First-principles data

Cu₃SbS₃ (P2₁3) by r2SCAN+rVV10 => magnetization M 0.00 μ_B/atom
Ba2Zn3Ga5 (P-4m2) by r2SCAN+rVV10 => magnetization M 0.00 μ_B/atom
Sr₁₆Bi₈Sc₇RhO₄₈ (P1̄) by r2SCANh => magnetization M 0.00 μ_B/atom
ordered Hg₀.₅Cd₀.₅Te (I4̄2d) by r2SCAN+rVV10 => magnetization M 0.00 μ_B/atom
AcSb (Fm3̄m) by r2SCAN+rVV10 => magnetization M 0.00 μ_B/atom
Sc₄GeS₂ (Cmcm) by r2SCAN+rVV10 => magnetization M 0.00 μ_B/atom
Sn3Ta4O16 (I-43m) by HSE06 => magnetization M 0.00 μ_B/atom
Ga₃BO₆ (Pnma) by r2SCAN+rVV10 => magnetization M 0.00 μ_B/atom
Na₂Ba₄(O₂)₅ (C2/m) by r2SCAN => magnetization M 0.00 μ_B/atom
NdAgCl4 (P-1) by r2SCAN+rVV10 (remark: 4f moments left out) => magnetization M 0.00 μ_B/atom
BaBeGeO₄ (Pna2₁) by r2SCAN => magnetization M 0.00 μ_B/atom
ScHf2TaC4 (R-3m) by r2SCAN (remark: the magnetic order is undecided) => magnetization M 0.02 μ_B/atom
IrAu₇Zn₈Sn₈ (P4̄2m) by r2SCAN => magnetization M 0.00 μ_B/atom
HfPt₅Al₂ (I4/mmm) by r2SCAN => magnetization M 0.00 μ_B/atom
DyOCl (P4/nmm) by r2SCAN (remark: 4f moments left out) => magnetization M 0.00 μ_B/atom [experimental value: saturation moment per atom = 3.067 μB (tetragonal PbFCl-type, single crystal, in a saturating field, along a, 2 K, magnetometry)]
BaSrCdMoO₆ (P2₁) by r2SCAN+rVV10 => magnetization M 0.00 μ_B/atom